Simulation summary

crystal & symmetry & system & theory & remark & result & measured \\
\hline
ordered InP$_{0.5}$Sb$_{0.5}$(11-20) surface & No. 156 & 8.7 Å thick film & r2SCAN+rVV10 & - & conduction band minimum below the vacuum level 3.8 eV & - \\
ordered Ge$_{0.75}$Si$_{0.25}$(10-10) surface & No. 186 & H-capped slab of thickness 6.9 Å & DFT (PBEsol) & - & film thickness t between the outermost non-hydrogen atom centers 5.676 Å; minimum interatomic distance excluding H atoms 2.390 Å & - \\
In & - & (10-11) film, about 12 Å thick, with Sn for the outermost In & PBE+rVV10L & - & work function 4.2 eV & - \\
Co$_2$Al$_5$ & No. 194 & Zn substituting for Al (next to 10 Al and 3 Co), 1 in every 20 substituted & SCAN & doubtful: the average over energy may be far from the value at the Fermi level itself, and can even change the other way & average DOS within approximately ±0.4 eV of the Fermi level 0.340 states/eV per atom & - \\
AcH$_2$ (actinium dihydride) & No. 225 & - & r2SCAN meta-GGA & - & a-axis lattice constant 5.916 Å & a = 5.67 Å (fcc) \\
ordered Zr$_{0.5}$Ti$_{0.5}$N(100) surface & No. 59 & 4.6 Å thick film & DFT (PBE) & - & average DOS within approximately ±0.2 eV of the Fermi level 0.528 states/eV per atom & - \\
beta-tridymite silica & No. 194 & - & DFT (PBE) & - & average volume per atom 17 Å^3/atom & volume 15.23 Å³/atom (diffraction) \\
Ge$_5$Si$_2$C(11-20) surface & No. 156 & 5.6 Å thick film & DFT-LDA & - & average DOS within approximately ±0.2 eV of the Fermi level 0.304 states/eV per atom & - \\
TiW2 & P-3m1 & (0001) surface, 11.0 Å film & EAM (force field) & - & surface energy γ 2.8 J m⁻² & - \\
WMoS$_2$Te$_2$ & No. 8 & atomically thin sheet, 3L & DFT-LDA & doubtful & work function 3.5 eV & - \\
YNi$_2$Pt$_3$ & No. 65 & - & PET-OMat-S (machine-learned potential) & - & modulus of rigidity (Hill average) 65.87 GPa; Hill Young's modulus E$_H$ 174.5 GPa; highest zone-center phonon frequency of the computed cell 274.8 cm⁻¹; energy relative to the composition-weighted average of YNi$_5$ and YPt$_5$ in their P6/mmm forms -75.24 meV atom⁻¹; Voigt-Reuss-Hill Poisson ratio ν$_{VRH}$ 0.325; polycrystalline longitudinal sound velocity 4.361 km/s & - \\
In$_2$GaSbAs$_2$(11-20) surface & No. 156 & 8.6 Å thick film & DFT (PBEsol) & - & computed smallest valence-to-conduction band gap at the same k-point 0.786 eV & - \\